Simulation summary

double perovskite Ba2CdWO6 / PBEsol (remark: without LO-TO splitting) / top zone-centre optical mode: 839 1/cm [experimental value: highest zone-centre phonon 845 cm⁻¹ (powder, Raman)]
TiSi3NbC5 [P3m1] / MACE-MPA-0 (machine-learned potential) (remark: without LO-TO splitting) / top zone-centre optical mode: 771 1/cm
Ba4MgIn3 [R-3m] / PBEsol (remark: without LO-TO splitting) / top zone-centre optical mode: 145 1/cm
Nb4Mo3Ir2 [P-3m1] / PET-OMat-S (machine-learned potential) (remark: without LO-TO splitting) / top zone-centre optical mode: 216 1/cm
KMgIrCl6 [P312] / PBEsol (remark: without LO-TO splitting) / top zone-centre optical mode: 331 1/cm
Cu2NiSn [P4/mmm], -4.5% strain applied along the [110] axis / r2SCAN (remark: without LO-TO splitting) / top zone-centre optical mode: 270 1/cm
MgGeIn2Ga2O8 [Cm] / SevenNet-0 (machine-learned potential) (remark: doubtful: it relaxed to a cell whose proportions differ from the given one's by over 8%; without LO-TO splitting) / top zone-centre optical mode: 610 1/cm
Rb2CdSiTe4 [I-42m] / PBEsol (remark: without LO-TO splitting) / top zone-centre optical mode: 340 1/cm